crystal & space group & case & functional & remark & result & expt. \\
\hline
K$_2$ReF$_4$Cl$_2$ & P4/mmm & - & DFT-r2SCAN & - & magnetization M 0.40 Bohr magnetons per atom & - \\
Cd3SSeTe & Cm & ordered Cm structure with 57% unlike-atom pairs & DFT-PBE & - & volume 30.5 Å3/atom & - \\
hafnium nickel antimonide Hf$_3$Ni$_3$Sb$_4$ & I$\bar{4}$3d & - & DFT-PBE & - & ΔH$_f$ -0.56 eV per atom & - \\
CuBiH4 & Cmmm & at 4 GPa & optB88-vdW & - & volume 10.8 Å3/atom & - \\
magnesium tin oxide MgSn$_5$O$_6$ & Cm & +1.6% uniaxial deformation along [010] & DFT-PBE & doubtful & electron band mass 0.45 m₀ & - \\
Zn$_5$SSe$_3$Te & Imm2 & +0.8% biaxial strain parallel to (001) & DFT-PBE & - & volume 24.1 Å3/atom & - \\
tin silicide SnSi$_3$ & P3m1 & - & DFT-PBEsol & - & elastic stiffness c44 35.84 GPa; VRH Poisson's ratio 0.259; H$_V$ (empirical estimate) 6.383 GPa; polycrystalline longitudinal sound velocity 5.991 km s⁻¹; polycrystalline shear wave velocity 3.416 km s⁻¹; θ$_D$^el 396.0 K & - \\
SnSiGeO$_6$ & P1 & -4.5% biaxial strain parallel to (001) & rigid-ion Morse (force field) & - & volume 14.9 Å3/atom & - \\
bismuth scandium aluminum oxide Bi$_2$ScAlO$_6$ & P4/mmm & - & DFT-PBE & - & harmonic average of the effective mass of holes over crystal directions 1.468 m₀ & - \\
InGaN2 & R-3m & at 16 GPa & optB88-vdW & - & volume 10.8 Å3/atom & - \\
silver copper ruthenium sulfide AgCu$_3$Ru$_2$S$_6$ & C2/m & - & MS2 & - & electronic DOS in a window of about ±0.4 eV centered on the Fermi energy 0.638 states/eV per atom & - \\
manganese aluminum oxide Mn$_2$AlO$_4$ & Imma & +1.5% equibiaxial strain in (001), other strain components zero & DFT-PBE & doubtful & electronic DOS in a window of about ±0.4 eV centered on the Fermi energy 0.345 states/eV per atom & - \\
α-manganese(II) telluride & P6$_3$/mmc & - & DFT-PBEsol & - & volume 21.5 Å3/atom & volume 25.70 Å³/atom (300 K, diffraction) \\
In$_2$Al$_3$PAs$_4$ & Cm & - & DFT (LDA) & - & electron band mass 0.07 m₀ & - \\
tungsten rhenium oxide WReO$_6$ & P4/mmm & in the WMoO$_6$ lattice & DFT-PBE & - & electronic DOS in a window of about ±0.2 eV centered on the Fermi energy 0.174 states/eV per atom & - \\
VCl$_2$ (vanadium dichloride) & C2/m & - & PBE+D3(BJ) & - & highest spin moment of any atom 2.373 Bohr magnetons & - \\
Cu-Zn compound CuZn & R$\bar{3}$m & +2.25% biaxial strain parallel to (0001) & PW91 & - & electronic DOS in a window of about ±0.2 eV centered on the Fermi energy 0.275 states/eV per atom & - \\
thallium oxide Tl$_4$O$_3$ & P2$_1$/m & - & PBE+D3(BJ) & - & ΔH$_f$ -0.67 eV per atom & - \\
V & Im-3m & at 5 GPa & r2SCAN+rVV10 & - & electronic DOS in a window of about ±0.2 eV centered on the Fermi energy 1.601 states/eV per atom; ⟨v$_F$⟩ 4.283 10⁵ m/s; unscreened plasma energy averaged over polarisation directions 8.460 eV; ρ$_{0λ}$ averaged over transport directions 3.441 10⁻¹⁶ Ω m² & V (Im-3m) at ambient pressure: plasma energy 4.9 eV (295 K, Drude fit) \\
Ac-Zn-Sn compound Ac$_2$ZnSn & Fm$\bar{3}$m & - & MACE-MPA-0 (machine-learned potential) & - & polycrystalline longitudinal sound velocity 2.545 km s⁻¹; polycrystalline shear wave velocity 1.216 km s⁻¹; θ$_D$^el 127.5 K & - \\
GeSi$_2$ & P$\bar{3}$m1 & -1% biaxial strain parallel to (0001) & DFT-r2SCAN & without LO-TO splitting & highest Γ-point phonon frequency 502 cm-1 & - \\
tistarite (titanium sesquioxide) & - & +0.5% uniaxial deformation along [0001] & DFT-PBEsol & doubtful & electronic DOS in a window of about ±0.2 eV centered on the Fermi energy 0.421 states/eV per atom & - \\
2H-AuAlO$_2$ & - & +1% equibiaxial strain in (0001), other strain components zero & DFT-PBEsol & - & electron band mass 0.53 m₀ & - \\
Pd-Pb compound PdPb$_2$ & I4/mcm & -3% uniaxial deformation along [001] & DFT-PBE & - & volume 24.0 Å3/atom & unstrained PdPb2 (I4/mcm): volume 22.95 Å³/atom (diffraction) \\